Calculated properties

indium aluminum gallium oxide InAlGa2O6 (R3) by DFT (PBE) → theoretical band gap 2.46 eV
AsSbSTe2 (C2/m), (010) surface, film thickness 6.1 Å by DFT (PBE) (remark: doubtful: the gap is so narrow that the bands may be crossed or inverted) → theoretical band gap 0.13 eV
ordered InAs0.25P0.75 (P-43m) by mBJ → theoretical band gap 1.11 eV
barium silver antimonide Ba2AgSb (Fm-3m) by DFT (PBE) (remark: doubtful: the gap is so narrow that the bands may be crossed or inverted) → theoretical band gap 0.09 eV
ordered GaTe0.5Se0.5 (R3m), two-dimensional crystal, 3-layer slab by HSE06@PBE → theoretical band gap 1.27 eV; vs lab value: GaTe0.5Se0.5 (alloy, monoclinic, C2/m): band gap = 1.8 eV (nanostructure, photoluminescence)
W2Mo intermetallic (P-3m1), (10-10) surface, film thickness 7.7 Å by DFT (PBEsol) → theoretical band gap 0.00 eV
BiSbI6 (R3), sheet, 3 layers by HSE06@PBE → theoretical band gap 2.78 eV
CaCoSi2O6 pyroxene by HSEsol → theoretical band gap 4.16 eV